Calculated properties

δ-K3AlF6, initial space group: Fm-3m
functional: HSE06
calculated direct band gap: 8.557 eV

calcite-type InBO3 in R-3c
functional: PBEsol
direction-averaged hole mass m_h (harmonic mean): 1.538 m_e

chromium silicide CrSi in P2_1/c
functional: SOGGA
N(E) within ~0.2 eV of E_F: 0.691 states/eV per atom

CS14 in R-3m, under 1.5 GPa
functional: PBEsol+D3(BJ)
lowest zone-centre optic mode frequency (negative when imaginary): 46.07 cm-1

C6H2Cl2O4 in P21/c, +1% biaxial strain in the (001) plane
functional: rVV10
remark: doubtful: the cell isn't fully relaxed
direction-averaged hole mass m_h (harmonic mean): 2.835 m_e
strain energy: 0.256 meV atom⁻¹
mean in-plane stress (negative in compression): 0.323 GPa

α-Sr2VO4 in I4/mmm
functional: PBEsol
net spin moment: 0.12 μB/atom

cubic Laves phase LaAl2 in Fd-3m
functional: LDA
bulk modulus B_0: 75 GPa
measured: bulk modulus = 69 GPa

ordered GaP0.375Sb0.625 in P3m1, lattice parameters set to Ga8As3Sb5 values
functional: HSE06
calculated band gap: 0.00 eV

IrRhNi2Al4 intermetallic in R-3m
functional: AM05
average volume per atom: 12.6 Å³/atom

CrPt3 intermetallic in I4/mmm
functional: SevenNet-l3i5 (machine-learned potential)
shear modulus (VRH average): 84.34 GPa
aggregate Young's modulus Y (VRH): 225.8 GPa
elastic modulus C11: 307.5 GPa
elastic modulus C12: 204.8 GPa
elastic modulus C13: 190.7 GPa
elastic modulus C33: 313.0 GPa

Fe2Ni in P-3m1, -1% biaxial strain in the (11-20) plane
functional: EAM (force field)
average volume per atom: 10.8 Å³/atom

TiRu4Ge3 in Pmmm
functional: r2SCAN
calculated band gap: 0.00 eV

gahnite (ZnAl2O4), under +1.5% shear between [001] and [110]
functional: GLLB-SC
remark: doubtful
direction-averaged hole mass m_h (harmonic mean): 1.071 m_e

calcium manganese phosphide CaMn2P2 in I4/mmm, +0.5% (001) biaxial strain
functional: PBEsol
lattice constant a: 3.831 Å
lattice constant c: 9.831 Å
calculated density: 4.878 g cm⁻³
mean nearest-neighbour distance: 2.386 Å
smallest first-neighbour distance of calcium: 3.011 Å
longest Ca–neighbour distance in the first coordination sphere: 3.116 Å

barium scandium gold selenide BaScAuSe3 in P2_1/m
functional: HSE06
calculated direct band gap: 0.926 eV

BaZn2Si in P63/mmc
functional: r2SCAN
average volume per atom: 23.5 Å³/atom

W2RuCu intermetallic in P4/mmm
functional: PET-OMat-S (machine-learned potential)
bulk modulus B_0: 241 GPa

GaBN2 in Aem2, at 2 GPa
functional: r²SCAN+rVV10
average volume per atom: 10.2 Å³/atom

wurtzite CdS in P6_3mc
functional: r2SCAN
elastic modulus C33: 94.50 GPa
elastic modulus C44: 14.63 GPa
ν_VRH: 0.374
longitudinal acoustic velocity (polycrystalline average): 4.212 km s⁻¹
S-wave velocity of the polycrystalline material: 1.888 km s⁻¹
Debye temperature derived from elastic moduli: 215.5 K
measured: C33 = 93.8 GPa (hexagonal, single crystal, constant electric field), C44 = 14.3 GPa (wurtzite, single crystal, isothermal, static bending and torsion), Poisson's ratio = 0.38, longitudinal speed of sound = 4.5 km/s (300 K), transverse speed of sound = 1800 m/s (hexagonal, point group 6mm, single crystal, shear mode), Debye temperature = 215 K (hexagonal)

Pb2CdSnS4 in I4/mmm
functional: PBEsol
formation energy: -0.50 eV per atom

In2S2Te in R3m, -0.75% uniaxial strain along [0001]
functional: r²SCAN+D3(BJ)
mean transverse strain ε_trans: 0.127 %

hcp Ru in P63/mmc, +1.6% biaxial strain in the (0001) plane
functional: PBEsol
average volume per atom: 13.6 Å³/atom
measured: unstrained Ru (P63/mmc): volume = 13.55 Å³/atom (diffraction)

Ni4RhAl5 intermetallic in P4/mmm
functional: HSE06
remark: doubtful: it includes the strain energy of another functional's geometry
formation energy: -0.86 eV per atom

MnCo2Pt8 intermetallic in C2/m, -1% (100) biaxial strain
functional: PET-OMat-S (machine-learned potential)
strain energy: 2.251 meV atom⁻¹
mean in-plane stress (negative in compression): -2.536 GPa

Ag6AsPO8 in R3, -1.5% (10-10) biaxial strain
functional: LC-ωPBE
calculated band gap: 7.09 eV

Pb2SBr2 in R-3m
functional: DD-RSH-CAM
calculated band gap: 2.33 eV

lanthanum silver silicide La2AgSi in Fm-3m
functional: HSE06
average volume per atom: 26.6 Å³/atom

Fe4PtPdNi2 in Cmmm, at 5 GPa
functional: PBEsol
longest Pt–neighbour distance in the first coordination sphere: 2.596 Å
ΔV/V: -2.162 %

Mg3Y4Co2 intermetallic in P2/m
functional: SevenNet-0 (machine-learned potential)
shear modulus (VRH average): 16.66 GPa
aggregate Young's modulus Y (VRH): 44.91 GPa
ν_VRH: 0.348
longitudinal acoustic velocity (polycrystalline average): 4.125 km s⁻¹
S-wave velocity of the polycrystalline material: 1.990 km s⁻¹
Debye temperature derived from elastic moduli: 231.0 K

HfW3Se5Te3 in P3m1
functional: TM
N(E) within ~0.4 eV of E_F: 0.515 states/eV per atom

V3In intermetallic in P6_3/mmc
functional: MACE-MPA-0 (machine-learned potential)
average volume per atom: 15.7 Å³/atom

V7Mn in I4/mmm
functional: HSE06
calculated band gap: 0.00 eV